Computed values

We ran HSE on Cm2AuP2O [C2/m] and found that its calculated least direct gap is 0.18 eV. We ran r²SCAN on YZr3Co8 [R3m] and found that its magnetic moment is 0.63 μB/atom. When VCrPd6 [P4/mmm] is calculated with r²SCAN, the elastic constant (C11) is 220 GPa, the elastic constant (C12) is 154 GPa, the elastic constant (C13) is 150 GPa, the elastic constant (C33) is 219 GPa, the elastic constant (C44) is 100 GPa and the elastic constant (C66) is 107 GPa. We ran r²SCAN on NiIrCu2 [C2/m] and found that its electrons per atom (filled shells, Ni 3d) is 8.9, its band centre from the Fermi level (filled shells, Ni 3d) is -1.66 eV, its electrons per atom (filled shells, Ir 5d) is 8.1, its band centre from the Fermi level (filled shells, Ir 5d) is -3.35 eV, its electrons per atom (filled shells, Cu 3d) is 9.7 and its band centre from the Fermi level (filled shells, Cu 3d) is -2.79 eV. When Ca2Ag15In2 [R-3m] is calculated with r²SCAN, the electrons per atom (filled shells, Ag 4d) is 9.9, the band centre from the Fermi level (filled shells, Ag 4d) is -4.85 eV, the electrons per atom (filled shells, In 5s) is 1.5, the band centre from the Fermi level (filled shells, In 5s) is -5.39 eV, the electrons per atom (filled shells, In 5p) is 2.5 and the band centre from the Fermi level (filled shells, In 5p) is -3.04 eV. We ran r2SCAN shifted to the HSE06 gap on CaAgScSe3 [P21/m] and found that its refractive index at long wavelengths is 2.76, its electronic permittivity is 7.62, its refractive index at 589 nm is 3.14, its birefringence at long wavelengths is 0.041, its birefringence at 589 nm is 0.170 and its onset of direct absorption at 1 per μm is 2.08 eV. We ran HSE on Ba2Se [P-3m1] and found that its calculated band gap is 0.00 eV. When HfMn3Pd12 [P4/mmm] is calculated with r²SCAN, the sizes of spin moments (with spin-orbit coupling, Mn) is 4.19 μB. When PbHg3F8 [Pm-3m] is calculated with r²SCAN, the volume is 14.9 Å³/atom. We ran r²SCAN on K2NaH3 [P-3m1] and found that its field gradient Vzz (K) is -1.22 ×10²¹ V/m², its field gradient's asymmetry (K) is 0.00, its quadrupole coupling size (K) is 1.77 MHz, its highest NQR line (K) is 0.887 MHz, its field gradient Vzz (Na) is 0.54 ×10²¹ V/m² and its field gradient's asymmetry (Na) is 0.00. We ran r²SCAN on Ba2PtSi [Amm2] and found that its volume is 31.4 Å³/atom. We ran r²SCAN on RhPd [R-3m] and found that its shear modulus is 86.1 GPa, its Young's modulus is 229 GPa, its Poisson ratio is 0.33, its density is 12.1 g/cm³, its hydrostatic bulk modulus is 226 GPa and its universal anisotropy index is 0.62. Experimentally, Rh0.5Pd0.5 (fcc solid solution, Fm-3m) has a bulk modulus of 223 GPa (300 K, synchrotron XRD in diamond anvil cell). When Pd2Au6Al [C2/m] is calculated with r²SCAN, the states at the Fermi level is 0.31 per eV per atom. We ran r²SCAN on Ni2IrPt [R-3m] and found that its colour CIELAB (L*) is 88, its colour CIELAB (a*) is 0.00, its colour CIELAB (b*) is 5 and its colour CIELAB (C*) is 5. When Ca6P3N [R-3] is calculated with HSE, the calculated least direct gap is 2.25 eV and the calculated band gap with spin-orbit coupling is 2.04 eV. We ran r2SCAN+rVV10 on IrI3 [C2/m] and found that its nearest neighbours (Ir–I) is 2.67 Å. We ran r2SCAN+rVV10 on (H3O)F [Pnma] and found that its hole mass (along c) is 4.2 m_e, its hole mass (along b) is 5.3 m_e and its hole mass (along a) is 10 m_e. When In8As [I4/mmm] is calculated with r²SCAN, the permittivity at 633 nm (ε1) is -35 and the permittivity at 633 nm (ε2) is 24. We ran r²SCAN on YCoAs2 [P4/nmm] and found that its mean Bader charge (Y) is 1.74 e, its mean Bader charge (Co) is -0.06 e and its mean Bader charge (As) is -0.84 e. We ran r2SCAN shifted to the HSE06 gap on LiHF2 [R-3m] and found that its onset of direct absorption at 1 per μm is 10.73 eV, its calculated onset above band gap is 0.05 eV, its onset of direct absorption at 10 per μm is 11.12 eV, its direct absorption at 589 nm is 0.00 per μm and its efficiency of an ideal solar cell 0.5 μm thick by direct absorption is 0.0 %. When KScPuBr6 [P-31c] is calculated with r2SCAN+rVV10, the hole mass (in the ab plane) is 18 m_e. We ran r2SCAN+rVV10 on GeAsTe2 [Pmmm] and found that its elastic constant (C11) is 96.8 GPa, its elastic constant (C12) is 69.8 GPa, its elastic constant (C13) is 17.3 GPa, its elastic constant (C22) is 97.9 GPa, its elastic constant (C23) is 17.8 GPa and its elastic constant (C33) is 145 GPa. When NbPt5Al [P4/mmm] is calculated with r²SCAN, the field gradient Vzz (Nb) is 1.07 ×10²¹ V/m², the field gradient's asymmetry (Nb) is 0.00, the quadrupole coupling size (Nb) is 8.29 MHz, the highest NQR line (Nb) is 1.38 MHz, the field gradient Vzz (Al) is 0.24 ×10²¹ V/m² and the field gradient's asymmetry (Al) is 0.00. When BaLaRh2N2 [P-4m2] is calculated with r²SCAN, the colour CIELAB (L*) is 73, the colour CIELAB (a*) is -8, the colour CIELAB (b*) is 0.00 and the colour CIELAB (C*) is 8.